DFT results

- platinum boride (Pt3B2) (P6_3/mmc, hexagonal), non-spin-polarized: r²SCAN formation enthalpy -0.19 eV/atom
- KMnAsO4 (R-3, rhombohedral): r²SCAN formation enthalpy -1.83 eV/atom
- Li2Si3C3 (P3m1): r²SCAN formation enthalpy -0.17 eV/atom
- Chevrel-phase Mo3S4: r2SCAN+rVV10 formation enthalpy -0.78 eV/atom
- SrAg2Ge2 (I4/mmm): r²SCAN formation enthalpy -0.36 eV/atom
- iron vanadium oxide (Fe3VO6) (R3, rhombohedral): r2SCAN+U formation enthalpy -1.90 eV/atom
- Mg-Pd compound MgPd (P4/mmm, tetragonal), non-spin-polarized: r²SCAN formation enthalpy -0.72 eV/atom
- lanthanum neptunium nitride (La4NpN5) (I4/mmm, tetragonal): r²SCAN formation enthalpy -1.53 eV/atom
- SiB3N4 (P-3m1, trigonal): GGA-PBE formation enthalpy -1.03 eV/atom
- LiAl11P10Te2 (P1, triclinic): r²SCAN formation enthalpy -0.70 eV/atom
- CoWN2 (P63mc), no spin: r²SCAN formation enthalpy -0.02 eV/atom
- barium copper sulfur fluoride (BaCuSF) (P4/nmm, tetragonal): HSE formation enthalpy -2.24 eV/atom
- TlAgS (Pnma): optB86b-vdW formation enthalpy -0.22 eV/atom [expt.: formation enthalpy -72.91 kJ/mol (298 K, EMF)]
- magnesium platinum tungsten oxide (MgPt2WO8) (C2/m, monoclinic), non-spin-polarized: r²SCAN formation enthalpy -1.40 eV/atom
- rubidium thallium vanadium oxide (Rb2TlVO4) (Imm2, orthorhombic): r²SCAN formation enthalpy -2.14 eV/atom
- chromium ruthenium phosphide (CrRuP) (Pnma, orthorhombic): LDA formation enthalpy -0.47 eV/atom
- potassium copper nickel oxide (KCuNiO3) (P4_122, tetragonal): r²SCAN formation enthalpy -1.12 eV/atom
- MgBe3Si4N8 (P21): r²SCAN formation enthalpy -1.36 eV/atom
- Tl3As2Cl9 (P-1, triclinic), non-spin-polarized: r2SCAN+rVV10 formation enthalpy -0.99 eV/atom
- scandium osmium boride (ScOs3B4) (Cmcm, orthorhombic): GGA-PBE formation enthalpy -0.45 eV/atom
- ScMgRuRh (F-43m): GGA-PBE formation enthalpy -0.45 eV/atom
- lanthanum nickel oxide (La4Ni3O12) (R-3, rhombohedral), non-spin-polarized: r2SCAN+U formation enthalpy -2.36 eV/atom
- MgNiP (P63/mmc): r²SCAN formation enthalpy -0.61 eV/atom
- antimony trioxide (Sb2O3) (Cmme, orthorhombic): GGA-PBE formation enthalpy -1.25 eV/atom [expt.: Sb2O3 (phase not stated): formation enthalpy -164.9 kcal/mol (298 K)]
- sodium calcium lutetium fluoride (NaCaLuF6) (P3, trigonal): r2SCAN0 formation enthalpy -4.15 eV/atom
- cesium gold oxide (CsAuO2) (Cmcm, orthorhombic): r2SCAN+rVV10 formation enthalpy -0.91 eV/atom
- bismuth mercury selenide (Bi2HgSe4) (C2/m, monoclinic): r2SCAN+rVV10 formation enthalpy -0.34 eV/atom
- Ta3Sb2O10F (R3, rhombohedral): r2SCAN+rVV10 formation enthalpy -2.53 eV/atom
- sodium rhenium oxide (Na5ReO6) (C2/m, monoclinic): r²SCAN formation enthalpy -1.91 eV/atom
- barium ruthenium hydride (Ba2RuH6) (Fm-3m, cubic): r²SCAN formation enthalpy -0.67 eV/atom
- Ge2VO6 (Pmn2_1, orthorhombic): r2SCAN+U formation enthalpy -2.10 eV/atom
- cerium tungsten boride (CeW2B6) (Immm, orthorhombic): GGA-PBE formation enthalpy -0.51 eV/atom